* Li2PbSe2 in P-3m1: r2SCAN+D3(BJ) computed min. direct gap 1.923 eV
* CdPSeS2 in C2/m, no. 12: HSE06+D3 computed min. direct gap 3.109 eV
* SiP in R-3m, no. 166: evGW0@PBEsol computed min. direct gap 2.719 eV; vs experimental value: SiP (Cmc21): band gap = 1.71 eV
* Sn6SiO8 in F-43m, no. 216: HISS computed min. direct gap 2.842 eV, Hill shear modulus 24.14 GPa, polycrystalline Young's modulus (Hill) 61.65 GPa, single-crystal elastic constant C11 67.58 GPa, single-crystal elastic constant C12 35.25 GPa, single-crystal elastic constant C44 31.60 GPa
* CsK2SbO4 in I-42m, at 5 GPa: r2SCAN+D3(BJ)-ATM+SOC computed min. direct gap 3.726 eV
* KAgC2 in P4/mmm: GGA-PBEsol computed min. direct gap 2.472 eV
* PbCdSTe in P3m1, no. 156: r²SCAN computed min. direct gap 1.396 eV
* cubic ZnSe, shear strain of +1.8% between the [110] and [001] directions: HSEsol computed min. direct gap 2.223 eV; vs experimental value: ZnSe (F-43m): band gap = 2.7 eV (p-type)
* ordered Hg0.5Zn0.5Se in Cm, no. 8, under 1 GPa: GW (G0W0 from HSE06) computed min. direct gap 1.116 eV
* GeBi4Te7 in P-3m1, no. 164, (0001) biaxial strain, ε = -1%: GLLB-SC computed min. direct gap 1.144 eV; vs experimental value: unstrained GeBi4Te7 (layered, alternating Bi2Te3 quintuple and GeBi2Te4 septuple layers, PbBi4Te7 type, P-3m1): band gap = 0.17 eV (single crystal, 23 K, ARPES)
* Ga3BP4 in P-4m2, no. 115, (001) biaxial strain, ε = +1.5%: DSH computed min. direct gap 1.506 eV
* RbScPH in P6_3mc, no. 186: M05-2X computed min. direct gap 4.957 eV
* CaNb2O6 in C2/m, no. 12: HSE computed min. direct gap 5.369 eV, hole conductivity effective mass (directional harmonic mean) 1.379 m_e, Hill shear modulus 52.67 GPa, polycrystalline Young's modulus (Hill) 134.9 GPa, isotropic Poisson ratio (VRH) 0.280, longitudinal wave speed cL in a polycrystal 6.327 km s⁻¹
* BBr3 in P6_3/m, no. 176, under 4 GPa: HSE06+D3 computed min. direct gap 4.700 eV
* chalcopyrite MgSiN2 in I-42d, +2% biaxial strain in the (001) plane: GLLB-SC computed min. direct gap 6.661 eV; vs experimental value: MgSiN2 (Pna21): smallest direct gap = 6.35 eV (film, optical transmittance)
* Sr2CN2Cl2 in C2/m, no. 12: TPSSh computed min. direct gap 5.733 eV
* Li4HgP2 in R-3m: GGA-PBEsol computed min. direct gap 1.481 eV
* BaLiN in I4mm, no. 107: OFR2 computed min. direct gap 1.120 eV
* Ga2AlBP4 in Amm2, no. 38: r²SCAN computed min. direct gap 1.206 eV
* Sr4Mg2BiAsSb2 in Pm, no. 6: HLE17 computed min. direct gap 1.131 eV
* K2ThBr6 in P-31m, no. 162, +2% uniaxial deformation along [11-20]: rVV10 computed min. direct gap 3.826 eV
* Cu2AlBSe4 in I-4, -3% uniaxial strain along [001]: vdW-DF3-opt1 computed min. direct gap 1.340 eV
* InAl2P3 in Imm2, no. 44, (001) biaxial strain, ε = +2.4%: r²SCAN computed min. direct gap 2.006 eV
* ZnAsS3 in C2/m, no. 12, ε_biax = +1.5% in the (001) plane, all other strains zero: DD-r2SCANH computed min. direct gap 3.155 eV
* Na2BaSrSb2 in P-4m2, on the lattice of Na2BaSrAs2: HISS computed min. direct gap 2.075 eV
* K2HfCl2I4 in C2/m, no. 12, +1.2% uniaxial deformation along [001]: GW (G0W0 from r2SCAN) computed min. direct gap 4.372 eV
* ordered Mg0.5Cd0.5CaO2 in R3m, no. 160: HSE computed min. direct gap 2.950 eV, hole conductivity effective mass (directional harmonic mean) 1.179 m_e
* Zn2SiO4-III in Pnma, no. 62, shear strain of +1.5% between the [001] and [010] directions: DD-RSH-CAM computed min. direct gap 7.085 eV; vs experimental value: unstrained Zn2SiO4 (willemite, R-3): band gap = 5.4 eV
* CuScS2 in I-42d, no. 122, shear strain of +2.25% between the [001] and [110] directions: GGA-PBEsol computed min. direct gap 1.321 eV; vs experimental value: unstrained CuScS2 (P3m1): smallest direct gap = 2.3 eV (optical absorption)
* In2AlGaAs2Sb2 in Pm, +1.5% biaxial strain in the (001) plane: QSGW computed min. direct gap 0.668 eV
* Sr2GeO4 in I4/mmm, no. 139, (001) biaxial strain, ε = -1%: TASK computed min. direct gap 4.803 eV
* Sr2TeI2 in R-3m: AK13 computed min. direct gap 4.717 eV